DFT results

MACE-MPA-0 (machine-learned potential) predicts that NaTaN2 (R-3m) has a volume per atom of 12.4 Å3/atom.
DFT-PBEsol predicts that KBe₄As₃ (P4/mmm) has a volume per atom of 17.1 Å3/atom.
HISS gives InAs (P6₃/mmc) a volume per atom of 22.8 Å3/atom. In the lab, InAs (F-43m) shows a volume of 27.79 Å³/atom (diffraction).
DFT-r2SCAN gives NaLaSe₂ (R3̄m) a volume per atom of 28.6 Å3/atom.
r2SCANh+SOC predicts that CsSnFBr2 (P21/m) has a volume per atom of 31.8 Å3/atom.
HSE06+D3(BJ) predicts that As3P (P-1) has a volume per atom of 20.3 Å3/atom.
LAK gives CaLa₂SiO₆ (R3̄) a volume per atom of 12.7 Å3/atom.
GAM gives Zn3In (R-3m) (remark: doubtful: it relaxed to a cell whose proportions differ from the given one's by over 8%) a volume per atom of 18.9 Å3/atom.
DFT-HSE06 predicts that Ga2AlInN2As2 (Pm) has a volume per atom of 17.1 Å3/atom.
SOGGA predicts that InGa2P2Sb (Cm) has a volume per atom of 24.1 Å3/atom.
GFN1-xTB (tight binding) gives Si₇C (Pmm2) (under uniaxial strain of -1.6% in the [100] direction) a volume per atom of 18.7 Å3/atom.
PET-OMat-S (machine-learned potential) gives Hg₂Cd₃SSe₄ (Imm2) a volume per atom of 29.5 Å3/atom.
PET-OMat-S (machine-learned potential) gives V₄Al₃ (I4/mmm) a volume per atom of 14.5 Å3/atom.
DFT (LDA) gives Ti₂ZnAl (P4/mmm) a volume per atom of 14.8 Å3/atom.
LAK predicts that VMo₃ (Fm3̄m) has a volume per atom of 15.7 Å3/atom.
DFT (LDA) gives PtCu2Al4 (Cmmm) a volume per atom of 14.1 Å3/atom.
r2SCAN+SOC gives Zr₃NbGa₂N₂ (P3m1) a volume per atom of 15.6 Å3/atom.
HISS gives MnPt3O6 (Cmmm) (remark: not the ground state) a volume per atom of 11.1 Å3/atom.
PET-OMat-S (machine-learned potential) predicts that Mg₂Zn₂SeS₃ (C2) has a volume per atom of 22.5 Å3/atom.
CHGNet 0.3.0 (machine-learned potential) gives La₂NiP₂ (I4/mmm) a volume per atom of 24.9 Å3/atom.
DFT (LDA) gives La₂GaNiB₂N₂ (P4̄m2) a volume per atom of 13.0 Å3/atom.
DFT (LDA) gives Cd₅Ag (P4/mmm) a volume per atom of 19.1 Å3/atom.
DFT-r2SCAN predicts that HfTaNbAu (I4/mmm) has a volume per atom of 18.5 Å3/atom.
PET-OMat-S (machine-learned potential) predicts that Y4Ru3Pd (P4/mmm) has a volume per atom of 20.1 Å3/atom.